Computed values

DFT-PBEsol predicts that InGdSe2 (space group No. 166) has an elastic stiffness constant C44 of 28.59 GPa, a maximum spin magnetic moment on a single atom of 6.768 μ_B, a ν (Hill average) of 0.256, an aggregate compressional wave velocity V_P of 3.355 km/s, a transverse acoustic velocity v_T in polycrystalline form of 1.922 km/s and a Debye temperature from elastic constants of 210.2 K. DFT-PBEsol gives NiCu2 (space group Cmcm) an E_form of 0.0 eV/atom. PET-MAD-S 1.6 (machine-learned potential) predicts that Sn2Cu (space group No. 225) has a compression modulus of 70 GPa. DFT (r2SCAN) gives Lu2O3 (space group No. 63) an E_onset (α = 10 μm⁻¹) of 4.376 eV, a reflectance (589 nm) of 13.43 %, a n at 589 nm of 2.157, a 589 nm extinction coefficient of 0.000, a n at 193 nm of 2.599 and a 193 nm extinction coefficient of 0.438. In the lab, Lu2O3 (Ia-3) shows a refractive index of 1.9349 (single crystal, at 589.3 nm, small-prism refractometry). DFT (r2SCAN) gives WMoSb3 (space group No. 8) a calculated band gap E_g of 0.0 eV. DFT-PBEsol predicts that MoZr2C2 (space group No. 127) has a calculated band gap E_g of 0.0 eV. DFT-PBEsol predicts that Ni2CrHg5O8 (space group No. 123) (remark: doubtful: it relaxed to a cell whose proportions differ from the given one's by over 8%) has a net magnetic moment μ of 0.2 μB/atom. WC predicts that TiNb2Ga3 (space group Cmmm) (on the lattice of TiV2Ga3) has a calculated band gap E_g of 0.0 eV. MACE-MPA-0 (machine-learned potential) gives SnInCuTe4 (space group No. 82) a lowest optical phonon frequency at Γ (imaginary shown as negative) of 47.56 cm⁻¹. mBEEF gives CuZnHgBSe4 (space group I-4) (-1% uniaxial strain along [100]) a calculated band gap E_g of 0.6 eV. r2SCAN+rVV10 gives SiMnSe4 (space group No. 12) (lattice parameters set to TiMnSe4 values) a density of states N(E) averaged over approximately E_F ± 0.2 eV of 0.118 states/eV per atom, a spin polarization near E_F of 25.31 %, a shear modulus (VRH average) of 21.80 GPa, a Young's modulus E in the Hill approximation of 53.99 GPa, a maximum spin magnetic moment on a single atom of 3.280 μ_B and a ν (Hill average) of 0.238. PET-OMat-S (machine-learned potential) predicts that FePdMn2N (space group P4/mmm) has an E_form of -0.3 eV/atom. SevenNet-l3i5 (machine-learned potential) gives Ga4Ta2Sc (space group No. 139) (ε_biax = +1.5% in the (001) plane) a volume per atom of 18 Å³/atom. MS0 predicts that ordered FeSi4As1.5P2.5 (space group No. 1) (ordering with P1 symmetry, 47% of pairs unlike) (remark: doubtful: it includes the strain energy of another functional's geometry) has an E_form of -0.2 eV/atom. BLYP predicts that Al4Ir2Fe (space group No. 139) has a density of states N(E) averaged over approximately E_F ± 0.4 eV of 0.346 states/eV per atom. optB86b-vdW predicts that In4Pt (space group No. 229) has a compression modulus of 55 GPa.